Computed values

1. MoSe2, sheet: PBEsol electron affinity 3.77 eV
2. CuPt-ordered InGaAs2 [R3m], (11-20) surface, 8.4 Å film: PBE+D3(BJ) electron affinity 4.02 eV
3. Janus PtSSe [P3m1], sheet, 2 layers: PBEsol (remark: doubtful) electron affinity 5.36 eV
4. ScInO3 [R-3], (0001) surface, 9.5 Å film: RPBE electron affinity 2.89 eV
5. monoclinic ordered Sn0.5Ge0.5Sb2Se2Te2 [Cm, #8], freestanding sheet, 1L nanosheet: LDA (remark: doubtful) electron affinity 5.06 eV
6. ScAlN2 [P3m1], (11-20) surface, 8.4 Å film: PBEsol electron affinity 2.19 eV
7. wurtzite ZnO [P63mc], (10-10) surface, 8.4 Å film: PBEsol electron affinity 4.87 eV; vs expt.: electron affinity 4.6 eV ((10-10) face)
8. rhombohedral ordered Mg0.5Zn0.5Se(11-20) surface [R3m, #160], 8.2 Å thick layer: PBE+D2 electron affinity 3.64 eV
9. monoclinic NbVO5(010) surface [Cm, #8], 7.4 Å thick layer: HSE06 electron affinity 4.62 eV
10. tetragonal ordered PbS0.25Se0.75(110) surface [P4/mmm, #123], 6.0 Å thick layer: PBEsol electron affinity 3.15 eV
11. WS2, freestanding sheet: HSE06 electron affinity 3.80 eV
12. monoclinic ordered HgSe0.2Te0.8(010) surface [Cm, #8], 9.1 Å thick layer: PBEsol electron affinity 4.38 eV
13. pyrite-type CdS2 [Pa-3], (001) surface, 12.6 Å film: HSE06@PBE (remark: doubtful: the k-points may have missed a band edge, or a crossing of bands) electron affinity 3.31 eV
14. beta-Ga2O3(100) surface [C2/m, #12], 17.9 Å thick layer: RPBE electron affinity 4.52 eV; vs expt.: electron affinity 4 eV (single crystal, (100) face, photoemission spectroscopy)
15. monoclinic Ta2O5(001) surface [C2/m, #12], 3.4 Å thick layer: PBEsol electron affinity 4.25 eV; vs expt.: Ta2O5 (phase not stated): electron affinity 3.3 eV
16. trigonal InAl2Sb3(11-20) surface [P3m1, #156], 4.5 Å thick layer: PBEsol+D3 electron affinity 3.56 eV